First-principles data

According to hybrid DFT (HSE06), TaAl4 in R-3m has a calculated band-gap energy of 0.0 eV.

At the DFT (r2SCAN) level, CaMg2Au2 in I4/mmm (remark: without LO-TO splitting) shows a top zone-centre optical mode of 303 cm⁻¹.

At the MACE-MPA-0 (machine-learned potential) level, HfNb3S6 in R-3 shows a bulk modulus B_0 of 48 GPa.

According to DFT (r2SCAN), TiPd4 in I4/m (with the lattice vectors of CrPd4) has a DOS near E_F (about ±0.2 eV) of 0.956 states/eV per atom.

According to DFT (r2SCAN), Ti2NbGe2Si4 in C222 has a DOS near E_F (about ±0.2 eV) of 0.293 states/eV per atom.

According to DFT (r2SCAN), Ir5Al4Ge in P4/mmm (+2% strain applied along the [110] axis) has a volume per atom of 14 Å³/atom.

According to r²SCAN+SOC, Co2FeAl in P4/mmm has a magnetic moment per atom of 1.3 μB/atom. In experiments on Co2FeAl (Fm-3m), the saturation moment per atom is 1.317 μB.

According to DFT (PBEsol), ordered AlP0.625Sb0.375 in Pm has a hole effective mass (harmonic mean over directions) of 0.308 m_0, a G_Hill of 35.84 GPa, a Hill Young's modulus E_H of 92.07 GPa, a ν_VRH of 0.284 and a Vickers hardness predicted by an empirical model of 5.412 GPa.